Computed values

crystal  symmetry  case  lab value  functional  remark  result
ordered AlP₀.₂As₀.₈  R3̄m  uniaxially strained by +2.4% along [0001]  -  DFT-PBEsol  -  cell volume per atom 17.8 Å³ per atom
Ni₃GeS₄  Pmm2  -  -  SevenNet-l3i5 (machine-learned potential)  -  bulk modulus K 90 GPa
NbMoAuAl₅  Pmm2  -  -  DFT-r2SCAN  -  density 6.937 g/cm^3; ⟨dNN⟩ 2.668 Å; lattice parameter a 3.719 Å; cell length b 3.812 Å; c-axis lattice parameter 8.792 Å; Au-site bond length averaged over the 12 nearest neighbours 2.817 Å
NbRh₅  Cmmm  -1.6% equibiaxial strain in (010)  -  DFT-r2SCAN  -  maximum first-shell bond length around niobium 2.742 Å; (010) out-of-plane strain 1.547 %
stannite-type CuMn2InSe4  I-42m  -  -  SevenNet-0 (machine-learned potential)  -  E_f -0.42 eV per atom
ordered Hf₀.₆₂₅Zr₀.₃₇₅N  P2/m  -0.75% equibiaxial strain in (001)  -  DFT-r2SCAN  -  cell volume per atom 11.6 Å³ per atom
HfZr3Mo2Si4  Cm  -  -  PET-OMat-S (machine-learned potential)  -  cell volume per atom 17.1 Å³ per atom
YCdAsO  P4/nmm  constrained to the YZnAsO lattice  -  DFT-PBEsol  -  electron effective mass 0.95 m₀
Mn₂IrRh₂PtAl₂  P4̄m2  P4̄m2 atomic arrangement with 100% mixed pairs  -  DFT-r2SCAN  -  lattice parameter a 4.276 Å; c-axis lattice parameter 6.055 Å; density 11.36 g/cm^3; ⟨dNN⟩ 2.609 Å
MgAgGaTe₃  Cm  -  -  DFT-PBEsol  doubtful: the gap is so narrow that the bands may be inverted  mh* (harmonic average over directions) 0.550 m₀
MnMoP₂  P6₃/mmc  -  -  PET-OMat-S (machine-learned potential)  -  isotropic shear modulus μ (Hill approximation) 107.8 GPa; VRH Young's modulus 266.2 GPa; single-crystal elastic constant C11 232.5 GPa; single-crystal elastic constant C12 77.15 GPa; single-crystal elastic constant C13 148.4 GPa; single-crystal elastic constant C33 406.7 GPa
AlInGa₂PSb₃  P1  P1 atomic arrangement with 83% mixed pairs  -  PET-MAD-S 1.6 (machine-learned potential)  -  E_f -0.25 eV per atom
Ti₄PdCu  P4/mmm  -  -  DFT-PBEsol  -  cell volume per atom 15.2 Å³ per atom
Sr₂Pb₂Mg₂P₂BiSb  Cm  constrained to the Sr₂Ca₂Mg₂P₂BiSb lattice  -  DFT-r2SCAN  -  mh* (harmonic average over directions) 0.487 m₀
AlGaSSe2  Cc  -  -  WC  -  calculated bandgap 1.66 eV
6R-tantalum diselenide  -  at 1.5 GPa  -  OFR2  -  average DOS within approximately ±0.2 eV of the Fermi level 0.608 states/eV per atom
SrFe2Se6  P-31m  at 0.5 GPa  -  DFT-PBEsol  doubtful: the cell's symmetry or starting geometry may have kept it from a lower structure  average DOS within approximately ±0.2 eV of the Fermi level 0.772 states/eV per atom; DOS spin polarization near EF 8.46 %; maximum local spin moment 0.776 μB
BeAg₂F₄  I4̄2m  -  -  DFT-PBEsol  -  strong-absorption onset (α = 10 μm⁻¹) 4.259 eV; reflectivity at 589 nm 7.928 %; RI at 589 nm 1.783; k at 589 nm 0.026; RI at 193 nm 1.625; k at 193 nm 0.647
GaPdMn₂N  P4/mmm  -  -  LDA (VWN)  not the ground state  calculated bandgap 0.00 eV
vanadium monosulfide  Pnma  uniaxially strained by -0.8% along [100]  -  DFT-r2SCAN  -  maximum first-shell bond length around vanadium 2.521 Å
carbon dioxide  P6₂22  -  -  DFT-HSE06  doubtful  mh* (harmonic average over directions) 1.819 m₀
Hf₃Co₂Ni₃  P6̄2m  -  -  SevenNet-0 (machine-learned potential)  doubtful: it relaxed to a cell whose proportions differ from the given one's by over 8%  E_f -0.44 eV per atom
Pd₃Au₂Sn₃  R3̄m  -  -  SOGGA11  -  cell volume per atom 19.3 Å³ per atom
Fe₃Sn  P6₃/mmc  +1% equibiaxial strain in (101̄0)  Fe3Sn (P63/mmc): net moment 1.7 μB/atom (at 2 K, by SQUID magnetometry, on a single crystal)  DFT-PBEsol  -  net spin moment 1.65 μB/atom